SiO2 (P3121): theory against experiment

### Density
| source | value | notes |
|---|---|---|
| r2SCAN+rVV10 | 2.71 g/cm³ | calculated |
| DFT (LDA) | 2.699 g/cm³ | calculated |
| experiment | 2.655 g/cm³ | quartz, given as specific gravity |
| experiment | 2.6 g/cm³ | quartz, citrine variety |
| experiment | 2.648 g/cm³ | quartz, single crystal, 298 K |
| experiment | 2.65 g/cm³ | α-quartz (low quartz) |

### Volume
| source | value | notes |
|---|---|---|
| r2SCAN+rVV10 | 12.26 Å³/atom | calculated |
| DFT-r2SCAN | 12.61 Å³/atom | calculated |
| DFT-PBE | 13.43 Å³/atom | calculated |
| PET-OMAD-S (machine-learned potential) | 12.89 Å³/atom | calculated |
| DFT-PBEsol | 12.83 Å³/atom | calculated |
| SevenNet-l3i5+D3(BJ) (machine-learned potential) | 12.62 Å³/atom | calculated |
| PW91 | 13.44 Å³/atom | calculated |
| rigid-ion Morse (force field) | 12.68 Å³/atom | calculated |
| PBE+D3 | 12.49 Å³/atom | calculated |
| DFT (LDA) | 12.32 Å³/atom | calculated |
| experiment | 12.55 Å³/atom | diffraction |
| experiment | 12.54 Å³/atom | diffraction |
| experiment | 12.62 Å³/atom | diffraction |

### Formation energy
| source | value | notes |
|---|---|---|
| r2SCAN+rVV10 | -3.055 eV/atom | calculated |
| experiment | -910.94 kJ/mol, or -3.1471 eV/atom | formation enthalpy, alpha quartz |
| experiment | -217.5 kcal/mol, or -3.144 eV/atom | formation enthalpy, α-quartz, rotating-bomb calorimetry |
| experiment | -910.9 kJ/mol, or -3.147 eV/atom | formation enthalpy, 298 K, Kubaschewski thermochemical tables |
| experiment | -910.7 kJ/mol, or -3.146 eV/atom | formation enthalpy, alpha quartz, single crystal, 298.15 K |

### Highest zone-center phonon (calculated without LO-TO splitting)
| source | value | notes |
|---|---|---|
| DFT-PBEsol | 1134 cm⁻¹ | calculated |
| SevenNet-l3i5+D3(BJ) (machine-learned potential) | 1123 cm⁻¹ | calculated |
| DFT-PBE | 1139 cm⁻¹ | calculated |
| rigid-ion Morse (force field) | 1052 cm⁻¹ | calculated |
| DFT-r2SCAN | 1163 cm⁻¹ | calculated |
| DFT (LDA) | 1145 cm⁻¹ | calculated |
| experiment | 1157 cm⁻¹ | 1.5 K, infrared reflectivity fit |

### Band gap
| source | value | notes |
|---|---|---|
| r2SCAN+rVV10 | 6.60 eV | calculated |
| GLLB-SC | 9.97 eV | calculated |
| GW (G₀W₀@PBE) | 9.02 eV | calculated |
| PBE+D3 | 6.28 eV | calculated |
| DFT-PBE | 5.71 eV | calculated |
| DFT-r2SCAN | 6.60 eV | calculated |
| PW91 | 5.66 eV | calculated |
| HSE06+D4 | 7.85 eV | calculated |
| DFT-PBEsol | 5.72 eV | calculated |
| HSE06@PBE | 7.87 eV | calculated |
| DFT-HSE06 | 7.87 eV | calculated |
| HSEsol | 7.76 eV | calculated |
| r2SCAN+D3(BJ)-ATM | 6.67 eV | calculated |
| DFT (LDA) | 5.76 eV | calculated |
| experiment | 9.0 eV | quartz, approximate |
| experiment | 8.9 eV | hexagonal, direct |
| experiment | 8.6 eV | XPS valence edge plus core-level electron energy loss onset |
| experiment | 8.5 eV | optical gap, the onset of absorption, not the exciton's peak, at 80 K, by optical absorption, on a single crystal |

### Electronic dielectric constant
| source | value | notes |
|---|---|---|
| DFT-PBEsol | 2.496 | calculated |
| DFT-r2SCAN | 2.384 | calculated |
| r2SCAN+D3(BJ)-ATM | 2.418 | calculated |
| DFT (LDA) | 2.53 | calculated |
| experiment | 2.4 | α-quartz |